First-principles data

Q: What does r2SCAN+U give for CuCoInO4 (space group Cm)?
A: The computed band gap is 0.49 eV.

Task: estimate the r²SCAN result for Cs3Ag3Bi2 (space group C2/m).
Answer: computed band gap 1.06 eV

Q: What does HSE06 give for BeCN2 (space group Cc)?
A: The computed band gap is 4.92 eV.

Task: estimate the HSE06 result for MgCd2FeSn2O8 (space group P222_1).
Answer: computed band gap 0.69 eV

Q: What does r2SCAN+U+rVV10 give for Tl2TiO5 (space group Pnma)?
A: The computed band gap is 0.50 eV.

Q: What does r2SCAN+rVV10 give for AcPtPO (space group P4/nmm) (no spin)?
A: The computed band gap is 0.00 eV.

Task: estimate the r²SCAN result for Lu8O11 (space group P2_12_12_1) (no spin).
Answer: computed band gap 1.50 eV

Task: estimate the HSE06 result for KTlBiF6 (space group Pmmm).
Answer: computed band gap 2.71 eV

Q: What does r²SCAN give for V2Mn3Ge (space group Immm)?
A: The computed band gap is 0.00 eV.

Q: What does HSE06 give for Ra6Bi2O11 (space group I-4)?
A: The computed band gap is 2.01 eV.

Task: estimate the HSE06 result for pyrochlore cadmium osmate.
Answer: computed band gap 1.58 eV
Measurements on it find a band gap of 0.08 eV (pyrochlore, resistivity).

Task: estimate the r²SCAN result for CuAl3O5 (space group P21/c).
Answer: computed band gap 2.78 eV

Q: What does DD-r2SCANH with spin-orbit coupling give for Bi2O3 (bismuth trioxide) (space group P4_2/m)?
A: The computed band gap is 1.46 eV.
In experiments on Bi2O3 (α, monoclinic, P21/c), the band gap is 2.85 eV.

Q: What does DD-RSH-CAM give for AlPO4 (aluminum orthophosphate) (space group Pm)?
A: The computed band gap is 10.43 eV.
Experiment gives AlPO4 (phase not stated) an optical gap of 8.1 eV.

Task: estimate the r2SCAN+rVV10 result for ordered In0.25Ga0.75Sb (space group P-42_1m).
Answer: computed band gap 0.37 eV
In experiments on In0.25Ga0.75Sb (alloy, F-43m), the band gap is 0.5 eV (polycrystal, 300 K, electrical and optical).

Q: What does HSE06 give for CuFe2GeC2O4F12 (space group P-1)?
A: The computed band gap is 4.39 eV.

Q: What does HSE06 give for CsNaPbF6 (space group P312)?
A: The computed band gap is 5.75 eV.

Task: estimate the HSE06 result for high-temperature clinoenstatite (magnesium metasilicate).
Answer: computed band gap 6.58 eV
Measurements on MgSiO3 (enstatite, Pbca) find a band gap of 8.8 eV (300 K, normal-incidence specular reflectance).

Task: estimate the r2SCAN+U result for Cu7GaCr6O14 (space group R-3).
Answer: computed band gap 2.48 eV

Q: What does r²SCAN give for MgRu5 (space group P6_3/mcm)?
A: The computed band gap is 0.00 eV.

Q: What does HSE06 give for hexagonal-diamond germanium (space group P6_3/mmc)?
A: The computed band gap is 0.39 eV.

Q: What does GW (G0W0@r2SCAN) give for Ba2V3(PF6)F18 (space group P1)?
A: The computed band gap is 7.28 eV.

Task: estimate the r²SCAN result for Mg2Hf3Ta2N8H2 (space group R-3m).
Answer: computed band gap 0.14 eV

Task: estimate the r²SCAN result for Ta3Ni2Ga (space group Fd-3m).
Answer: computed band gap 0.00 eV